We ran DFT (r2SCAN) on GaAl2AsSb2 (space group Imm2, No. 44) (under 4.5 GPa) and found that its lowest zone-centre optic mode frequency (negative when imaginary) is 63.07 cm^-1.
We ran DFT-PBE on Zr3VCN3 (space group Amm2, No. 38) and found that its density of electronic states g(E) within roughly 0.2 eV on either side of the Fermi level is 0.394 states/eV per atom, its spin polarisation of the electronic states near the Fermi level is 11.13 % and its largest local spin magnetic moment μ_spin is 0.801 μ_B.
When SrH2 (Pnma) is measured, the volume is 14.93 Å³/atom (293 K, diffraction). When SrH2 (space group Fm-3m) is calculated with DFT-PBE, the mean atomic volume is 16.9 Å3/atom.
We ran DFT-PBEsol on Ga3AlP4 (space group P3m1, No. 156) (uniaxial strain ε = -2% along [0001]) and found that its average transverse strain is 0.380 %.
When CoPt4Ni3Si8 (space group Pm, No. 6) is calculated with PET-OMat-S (machine-learned potential), the Voigt–Reuss–Hill shear modulus is 70.28 GPa, the Young's modulus E in the Hill approximation is 185.4 GPa, the Poisson's ratio νH in the Hill approximation is 0.319, the aggregate compressional wave velocity VP is 5.298 km s⁻¹, the vt (polycrystal) is 2.732 km s⁻¹ and the ΘD (elastic) is 380.9 K.
When Na3Li3NiO4 (space group P6_3mc, No. 186) is calculated with PBE+U, the magnetization M is 0.18 Bohr magnetons per atom.
We ran DFT-PBE on TiMoGe2Si2 (space group C2, No. 5) and found that its density of electronic states g(E) within roughly 0.2 eV on either side of the Fermi level is 0.450 states/eV per atom.
When Ga2AlN3 (space group P3m1, No. 156) (ordered P3m1 structure with 17% unlike-atom pairs) is calculated with PET-OMAD-S+D3(BJ) (machine-learned potential), the mean atomic volume is 10.9 Å3/atom.
We ran SevenNet-l3i5 (machine-learned potential) on CsRbHfCl6 (space group F-43m, No. 216) (remark: without LO-TO splitting) and found that its highest phonon wavenumber at q = 0 (without LO–TO splitting) is 317 cm^-1.
Experimentally, unstrained ZrO2 (P42/nmc) has a volume of 11.16 Å³/atom (diffraction). When ZrO2 (space group P42/nmc) (-1% biaxial strain in the (001) plane) is calculated with DFT-PBE, the mean atomic volume is 11.4 Å3/atom.
When Ag2AlBZrO6 (space group R3m, No. 160) is calculated with DFT-PBE, the CBM effective mass is 0.36 m₀.
When Zr2WSiO8 (space group R3m, No. 160) (uniaxial strain ε = +1.5% along [0001]) is calculated with DFT (r2SCAN), the computed electronic band gap is 0.00 eV.